1. Ba6Ni5O15 in R32, #155, at 6 GPa: r2SCAN meta-GGA lattice parameter a 9.747 Å, unit cell dimension c 12.58 Å, mass density 6.533 g/cm^3, avg. NN distance rNN 2.013 Å, shortest Ba–neighbor distance in the first coordination shell 2.516 Å, longest Ba–neighbour distance in the first coordination sphere 2.965 Å; vs experimental value: Ba6Ni5O15 (R32) at ambient pressure: a = 9.889, c = 12.867 Å (single crystal, single-crystal X-ray diffraction)
2. CeP5 in P2_1/m, #11: GGA-PBEsol lattice parameter a 4.464 Å, b 9.429 Å, unit cell dimension c 5.499 Å, mass density 4.526 g/cm^3, avg. NN distance rNN 2.312 Å, conventional unit-cell parameter β 110.7 deg
3. defect chalcopyrite CdAl2Se4 in I-4, +1.6% biaxial strain in the (001) plane: r2SCAN meta-GGA lattice parameter a 5.914 Å, unit cell dimension c 10.55 Å, mass density 4.340 g/cm^3, avg. NN distance rNN 2.439 Å, shortest Al–neighbor distance in the first coordination shell 2.398 Å, longest Al–neighbour distance in the first coordination sphere 2.404 Å; vs experimental value: unstrained CdAl2Se4 (defect chalcopyrite, I-4): a = 5.747, c = 10.68 Å (298 K); unstrained CdAl2Se4 (tetragonal, chalcopyrite type, I-4): density 4.54 g/cm³ (calculated from X-ray cell)
4. montroydite (mercuric oxide) in Pnma, #62, -0.8% uniaxial strain along [010]: r2SCAN+D3(BJ) lattice parameter a 6.696 Å, b 5.448 Å, unit cell dimension c 3.541 Å, mass density 11.14 g/cm^3, avg. NN distance rNN 2.058 Å, shortest O–neighbor distance in the first coordination shell 2.058 Å; vs experimental value: HgO (Pnma): a = 6.613, b = 5.521, c = 3.522 Å (diffraction, on the paper's own axes); unstrained HgO (montroydite, Pnma): density 11.23 g/cm³ (specific gravity)
5. Fe3B2 in P4/mbm, #127, at 1.5 GPa: GGA-PBEsol lattice parameter a 5.426 Å, mass density 7.545 g/cm^3, avg. NN distance rNN 2.027 Å, shortest Fe–neighbor distance in the first coordination shell 2.135 Å, longest Fe–neighbour distance in the first coordination sphere 2.160 Å, dilatation ΔV/V -0.569 %
6. W2MoCo3 in Pmm2, #25, -2.4% biaxial strain in the (010) plane: r2SCAN meta-GGA lattice parameter a 2.607 Å, b 3.662 Å, unit cell dimension c 8.041 Å, mass density 13.85 g/cm^3, avg. NN distance rNN 2.513 Å, shortest Mo–neighbor distance in the first coordination shell 2.598 Å
7. AlTaNi2 in P4/mmm, #123: r2SCAN meta-GGA lattice parameter a 2.789 Å, unit cell dimension c 6.598 Å, mass density 10.52 g/cm^3, avg. NN distance rNN 2.513 Å
8. HfTiPd4 in Cmmm, #65: GGA-PBEsol lattice parameter a 4.681 Å, b 8.616 Å, unit cell dimension c 4.674 Å, mass density 11.49 g/cm^3, avg. NN distance rNN 2.712 Å
9. Ta8Co3NiAl12 in R-3m, #166, at 10 GPa: r2SCAN meta-GGA lattice parameter a 9.963 Å, unit cell dimension c 11.61 Å, mass density 10.02 g/cm^3, avg. NN distance rNN 2.548 Å, shortest Al–neighbor distance in the first coordination shell 2.402 Å, longest Al–neighbour distance in the first coordination sphere 2.878 Å
10. LuNb2Al4 in I4/mmm, #139: GGA-PBEsol lattice parameter a 6.794 Å, unit cell dimension c 5.416 Å, mass density 6.225 g/cm^3, avg. NN distance rNN 2.707 Å
11. famatinite Cu3SbS4 in I-42m, #121: r2SCAN meta-GGA lattice parameter a 5.370 Å, unit cell dimension c 10.74 Å, mass density 4.724 g/cm^3, avg. NN distance rNN 2.307 Å, shortest Sb–neighbor distance in the first coordination shell 2.438 Å, longest Sb–neighbour distance in the first coordination sphere 2.438 Å; vs experimental value: a = 5.384, c = 10.762 Å (tetragonal famatinite, ceramic, 300 K, powder XRD), density 4.52 g/cm³ (famatinite)
12. C5H10N2O6 in P21, at 6 GPa: r2SCAN+D3(BJ) lattice parameter a 5.833 Å, b 6.456 Å, unit cell dimension c 8.785 Å, mass density 1.954 g/cm^3, avg. NN distance rNN 1.089 Å, shortest O–neighbor distance in the first coordination shell 0.999 Å; vs experimental value: C5H10N2O6 (P21): a = 6.641, b = 6.916, c = 9.05 Å (80 K, X-ray diffraction, on the paper's own axes)